Computed values

| formula | symmetry | system | method | remark | result | measured |
|---|---|---|---|---|---|---|
| VSn3S8 | P2/m | -0.75% uniaxial strain along [100] | PBE+D3(BJ) | - | net magnetic moment μ 0.06 Bohr magnetons per atom | - |
| NbLaBa₂O₆ | C2/m | - | DFT-PBEsol | doubtful: it includes the strain energy of another functional's geometry | ΔEf -3.10 eV/atom | - |
| SnCu₂Ag | Pmn2₁ | -1% biaxial strain in the (001) plane | PBE+rVV10L | - | density of states within about 0.2 eV of the Fermi energy 0.282 states/eV per atom | - |
| fcc platinum | - | - | vdW-DF-cx | - | calculated energy gap 0.00 eV | band gap 0 eV (a metal, no gap) |
| Ga₅InP₆ | P3m1 | +5.4% shear strain between [1-100] and [11-20] | DFT-PBEsol | - | average electron effective mass 0.37 m₀ | - |
| Sn₂Ge₃SiN₈ | C2/m | -0.8% uniaxial strain along [100] | HSE06@PBE | - | calculated min. direct gap 2.081 eV | - |
| CoPd | P-6m2 | - | revTPSS | - | net magnetic moment μ 1.09 Bohr magnetons per atom | CoPd (phase not stated): saturation moment per atom 1.16 μB |
| SnHfO₄ | P-4m2 | - | PBE+SOC | - | calculated energy gap 1.97 eV | - |
| lead(II) chloride (PbCl₂) | P4₂/mnm | - | DFT (r2SCAN) | - | atomic volume 33.6 Å³ per atom | PbCl2 (Pnma): volume 25.91 Å³/atom (diffraction) |
| ε-iron monosilicide | P2₁3 | +1% biaxial strain in the (111) plane | DFT-PBE | - | calculated energy gap 0.16 eV | unstrained FeSi (P213): band gap 0.04 eV (approximate, correlated semiconductor, low-temperature gap) |
| Ti4AlSiC2 | Pm | at 20 GPa | DFT-PBEsol | - | atomic volume 11.8 Å³ per atom | - |
| Ti₈Si₅Ge₃ | Cm | at 2 GPa | MACE-MPA-0 (machine-learned potential) | - | atomic volume 15.1 Å³ per atom | - |
| lithium niobate (LiNbO₃) | R-3c | at 16 GPa | revPBE | - | calculated min. direct gap 2.888 eV | LiNbO3 (R3c) at ambient pressure: smallest direct gap 3.8 eV (single crystal, optical absorption) |
| NbTaK₂O₆ | R3m | +1.5% biaxial strain in the (0001) plane | DFT (r2SCAN) | - | average electron effective mass 0.81 m₀ | - |
| Ga₃In₃N₄As₂ | P3m1 | -0.5% biaxial strain in the (10-10) plane | PET-OMAD-S (machine-learned potential) | - | atomic volume 16.9 Å³ per atom | - |
| rock-salt HfC | Fm-3m | - | DFT (r2SCAN) | - | density of states within about 0.2 eV of the Fermi energy 0.118 states/eV per atom; polycrystalline shear modulus in the Voigt-Reuss-Hill approximation 200.2 GPa; isotropic Young's modulus in the Voigt–Reuss–Hill (VRH) scheme 475.5 GPa; elastic stiffness constant C11 538.6 GPa; elastic stiffness constant C12 110.9 GPa; elastic stiffness constant C44 191.6 GPa | shear modulus 193 GPa (polycrystal, 298 K, C/Hf 0.967, adjusted to zero porosity), Young's modulus 424.4 GPa (298 K, density 11.94 g/cm3), C11 500 GPa, C12 114 GPa (B1 NaCl, 298 K), C44 180 GPa |